TlVO2F2 (P21/m) was studied in r2SCAN+rVV10, where its magnetization M equals 0.0 μB per atom.
Within r2SCAN+rVV10, V14Se3S33 (P1) (remark: the magnetic order is undecided) is found to have a magnetization M of 0.0 μB per atom.
Within r2SCAN, Cu3Mn2O6 (C2/m) (remark: the magnetic order is undecided) is found to have a magnetization M of 0.0 μB per atom.
Na2SrSnI6 (P21/m) was studied in r2SCAN, where its magnetization M equals 0.0 μB per atom.
Tb2ReOs3 (P63/mmc) was studied in PBE (remark: 4f moments left out), where its magnetization M equals 0.0 μB per atom.
MnReO4 (P-1) was studied in r2SCAN, where its magnetization M equals 0.0 μB per atom.
ZnMnGa4Se8 (P-4) was studied in r2SCAN+rVV10, where its magnetization M equals 0.0 μB per atom.
LuIrPtIn (F-43m) was studied in r2SCAN, where its magnetization M equals 0.0 μB per atom.
WMoTe4 (P-6m2) was studied in r2SCAN+rVV10, where its magnetization M equals 0.0 μB per atom.
Within r2SCAN, AgCo2SeCl3 (P-4m2) is found to have a magnetization M of 0.0 μB per atom.
Within PBE, CsTl4Br5 (P4/m) is found to have a magnetization M of 0.0 μB per atom.
BeGa2O4 (Fd-3m) was studied in PBE, where its magnetization M equals 0.0 μB per atom.
Within r2SCAN, Y2Ni3Si5 (Ibam) is found to have a magnetization M of 0.0 μB per atom.
Within PBEsol, CaNi3 (R-3m) is found to have a magnetization M of 0.2 μB per atom.
ScIBr (P-1) was studied in r2SCAN+rVV10, where its magnetization M equals 0.0 μB per atom.
LaZnSn (P63/mmc) was studied in PBE, where its magnetization M equals 0.0 μB per atom.
Cs3GdCl6 (P-31c) was studied in PBE, where its magnetization M equals 0.7 μB per atom.
Within r2SCAN+U+rVV10, MnSiF7 (P21) is found to have a magnetization M of 0.0 μB per atom.
Ti3O5 (C2/m) was studied in PBE, where its magnetization M equals 0.0 μB per atom.
YbOCl (P4/nmm) was studied in r2SCAN, where its magnetization M equals 0.0 μB per atom. In experiments on YbOCl (layered trigonal R-3m), the saturation moment per atom is 0.5333 μB (single crystal, in a saturating field, along c, 1.8 K, vibrating sample magnetometry).
Within r2SCAN, Li7Rh (Fm-3m) is found to have a magnetization M of 0.0 μB per atom.
LiVO2(SO4) (Pna21) was studied in r2SCAN+U, where its magnetization M equals 0.0 μB per atom.
Be2AlF7 (P-4m2) was studied in r2SCAN, where its magnetization M equals 0.0 μB per atom.
double perovskite Ba2NiMoO6 (Fm-3m) was studied in r2SCAN, where its magnetization M equals 0.0 μB per atom.
LuPt3B (Pm-3m) was studied in PBE, where its magnetization M equals 0.0 μB per atom.
Y2FeBr2 (P21/m) was studied in r2SCAN+rVV10, where its magnetization M equals 0.0 μB per atom.
Within r2SCAN+U, Na3Fe2O5 (P-1) is found to have a magnetization M of 0.0 μB per atom.
Within r2SCAN, Mn2Cr4TeSe7 (R3m) is found to have a magnetization M of 1.6 μB per atom.
Within r2SCAN, Rb2AgNiF6 (Fm-3m) is found to have a magnetization M of 0.1 μB per atom.
HgPd2F6 (R3) was studied in HSE06, where its magnetization M equals 0.0 μB per atom.
Within r2SCAN, NaCuO2 (C2/m) is found to have a magnetization M of 0.0 μB per atom.
RbCd4Tl (Cmcm) was studied in r2SCAN, where its magnetization M equals 0.0 μB per atom.